FeHfNiO5 (Pc, No. 7) by r²SCAN+U -> volume per atom 10 Å³/atom
Co3SiTa2 (P63/mmc, No. 194) by DFT (r2SCAN) -> volume per atom 12 Å³/atom
Cr5B4 (P-4m2), no spin by DFT (r2SCAN) -> volume per atom 9 Å³/atom
CuBiSb2 (P-3m1) by r²SCAN+rVV10 -> volume per atom 25 Å³/atom
alpha-Ga2O3 (R-3c, No. 167), spin-restricted by DFT (r2SCAN) -> volume per atom 10 Å³/atom; vs experiment: Ga2O3 (C2/m): volume 10.44 Å³/atom (273 K, diffraction)
In3N2Sr2 (Immm, No. 71) by DFT (r2SCAN) -> volume per atom 21 Å³/atom
Al2La (Imma, No. 74) by DFT (r2SCAN) -> volume per atom 26 Å³/atom
Hf25Te52 (R-3, No. 148) by rev-vdW-DF2 -> volume per atom 31 Å³/atom
Cu3GaO6 (C2/m, No. 12) by DFT (r2SCAN) -> volume per atom 10 Å³/atom
CoCuNiS4Sn (P21/c, No. 14) by r²SCAN+rVV10 -> volume per atom 19 Å³/atom
GaN5Y4 (P21/c, No. 14) by DFT (r2SCAN) -> volume per atom 14 Å³/atom
NbCo2P3 (P-6m2) by r²SCAN+rVV10 -> volume per atom 13 Å³/atom